compound, space group, system, experiment, method, V/N [Å^3/atom]
RbInZrBr6, "R3, rhombohedral", -, -, r²SCAN+rVV10, 32.6
TmPtOS2Cl, P-3m1, -, -, r²SCAN+rVV10, 18.6
CaPtBe, "P2_13, cubic", -, -, r2SCAN, 19.0
Cu5Al, "C2/m, monoclinic", -, -, r2SCAN, 11.9
SnSiP, "P-3m1, trigonal", -, -, optB86b-vdW, 22.5
Y4PtTe3, "Pm-3m, cubic", -, -, PBEsol, 27.0
HgTeO4, "P2/c, monoclinic", -, -, r²SCAN+rVV10, 13.9
Li3TiS3Br, "Pmm2, orthorhombic", -, -, r²SCAN+rVV10, 17.2
boron nitride, "R-3m, rhombohedral", -, BN (F-43m): volume 5.91 Å³/atom (diffraction), optB86b-vdW, 8.9
KBa2NbS4F2, "P-1, triclinic", -, -, r²SCAN+rVV10, 27.1
HfTiMo, "Cmcm, orthorhombic", -, -, r2SCAN, 18.0
KVO2F2, P21, no spin, -, r²SCAN+rVV10, 14.7
actinium tribromide, "P6_3/m, hexagonal", -, volume 33.06 Å³/atom (diffraction), r²SCAN+rVV10, 33.3
AcPd, "Cmcm, orthorhombic", -, -, r2SCAN, 28.3
KLi3TiS4, "P-43m, cubic", -, -, r²SCAN+rVV10, 25.0
BaCu2Al2, "I4/mmm, tetragonal", -, -, PBEsol, 20.4
TlSr2AsTe4, "Cm, monoclinic", -, -, r²SCAN+rVV10, 35.2
antimonyl bromide, "Pnma, orthorhombic", -, -, r²SCAN+D4, 24.8
Si3B2O9, C2, -, -, r²SCAN+rVV10, 11.5
Li2Sn2S3, "R-3m, rhombohedral", -, -, HSE06, 21.0
In3SbTe, "I4_1md, tetragonal", spin-restricted, -, r²SCAN+rVV10, 36.3
TiMoSn, "Pnma, orthorhombic", -, -, r2SCAN, 17.7
AlSeCl7, "R3m, rhombohedral", -, AlSeCl7 (P1): volume 28.02 Å³/atom (diffraction), r²SCAN+D4, 30.6
Ba5Hf5Ge2S19, "P2_1, monoclinic", -, -, r²SCAN+rVV10, 23.9